First-principles data

## Sr2RuNbO6 (I4/m), +0.8% biaxial strain in the (001) plane
PBEsol results
net magnetization: 0.10 μB per atom

## Li₆NAs (P6̄m2)
HSE06 results
theoretical min. direct gap: 1.898 eV

## LiHg₅O₃F₅ (R3m)
LDA results
remark: doubtful
mean density of states in a window of roughly ±0.4 eV centred on E_F: 0.105 states/eV per atom

## L12-ordered NiPd₃
PBEsol results
mean density of states in a window of roughly ±0.2 eV centred on E_F: 1.758 states/eV per atom
average Fermi velocity: 2.677 10⁵ m/s
spin polarization P close to the Fermi level: -52.34 %
polycrystalline shear modulus in the Voigt-Reuss-Hill approximation: 69.69 GPa
Young's modulus (Voigt–Reuss–Hill average): 187.8 GPa
elastic stiffness coefficient c11: 262.4 GPa

## MgCuAsBr (P4/mmm)
rSCAN results
theoretical energy band gap: 0.00 eV

## tantalum tungsten boride TaWB₂ (R3̄m)
rSCAN results
mean density of states in a window of roughly ±0.2 eV centred on E_F: 0.339 states/eV per atom
average Fermi velocity: 5.231 10⁵ m/s

## ordered Ge₀.₇₅Si₀.₂₅O₂ (Cmmm), ε_biax = +3% in the (001) plane
PBEsol results
cell volume per atom: 9.4 Å^3/atom

## indium gallium aluminum arsenide InGaAlAs₃ (P3m1)
PBEsol results
formation energy from the elements: -0.29 eV atom⁻¹

## Pt-Ni-Cu compound PtNiCu₆ (P4/mmm), (001) in-plane biaxial strain of +4.5%, no out-of-plane cell relaxation
PBE results
mean NN distance: 2.624 Å
smallest first-neighbour distance of copper: 2.600 Å
maximum first-shell Cu–neighbour separation r_max: 2.720 Å

## Ti-W-Al compound TiW₂Al (Fm3̄m)
PBEsol results
theoretical energy band gap: 0.00 eV

## caesium lead iodide (CsPbI₃) (Pm3̄m), in the CsPbBr₃ lattice
PBE results
m_e*: 0.11 m_e

## Cd₄SnSe₄Te (R3m)
PBE results
unit-cell edge length a: 4.152 Å
cell parameter along the c axis: 50.92 Å
theoretical density: 6.631 g/cc
mean NN distance: 2.903 Å

## lithium magnesium iodide Li₂MgI₄ (P4̄2m)
PBEsol results
remark: doubtful
softest optical mode frequency at q = 0 (negative if unstable): 43.96 cm⁻¹

## bismuth orthotantalate (BiTaO₄) (C2/c)
PBEsol results
total-energy difference E − E_Cmmm: -139.9 meV/atom

## Li-Rh-Al compound LiRhAl₂ (Fm3̄m)
PBEsol results
elastic stiffness coefficient c44: 104.3 GPa
VRH Poisson's ratio: 0.285
polycrystalline longitudinal elastic wave velocity v_l: 6.504 km s⁻¹
transverse sound velocity v_t of the polycrystalline aggregate: 3.565 km s⁻¹
Debye temperature from elastic constants: 498.5 K

## strontium calcium aluminum oxide SrCaAl₂O₆ (P4/mmm)
CHGNet 0.3.0 (machine-learned potential) results
bulk modulus: 133 GPa

## Ga₃AsSb₂ (Imm2)
PBEsol results
unit-cell edge length a: 4.231 Å
lattice parameter b: 12.67 Å
cell parameter along the c axis: 5.960 Å
theoretical density: 5.482 g/cc
mean NN distance: 2.529 Å
smallest first-neighbour distance of arsenic: 2.468 Å

## In₃PAsSb (P3m1), +3% shear deformation between [11̄00] and [0001]
PBEsol results
theoretical energy band gap: 0.00 eV

## ZnCdSSe (Pm), -2% uniaxial strain along [010]
r2SCAN results
hole conductivity effective mass (directional harmonic mean): 0.320 m_e
strain energy: 2.143 meV/atom
σ (uniaxial, tension positive): -1.351 GPa

## delta-vanadia (C2/c)
PBE results
theoretical density: 4.067 g/cc
mean NN distance: 1.707 Å
unit-cell edge length a: 11.97 Å
lattice parameter b: 4.701 Å
cell parameter along the c axis: 5.425 Å
lattice angle β of the conventional cell: 103.3 degrees
measured: a = 11.972, b = 4.702, c = 5.325 Å (powder, X-ray diffraction, on the paper's own axes); V2O5 (Pmmn): density = 3.35 g/cm³ (298 K)

## chromium molybdenum boride CrMoB₈ (C2/m)
PBEsol results
cell volume per atom: 7.9 Å^3/atom

## Hf2WMo3N6 (P3m1), +1.6% uniaxial strain along [0001]
LDA results
theoretical energy band gap: 0.00 eV

## In₃BAs₄ (Pm), +1.5% uniaxial deformation along [010]
PBE results
cell volume per atom: 25.3 Å^3/atom

## gold scandium iodide AuScI₄ (C2/m), at 3 GPa
PBE+D3(BJ) results
cell volume per atom: 30.7 Å^3/atom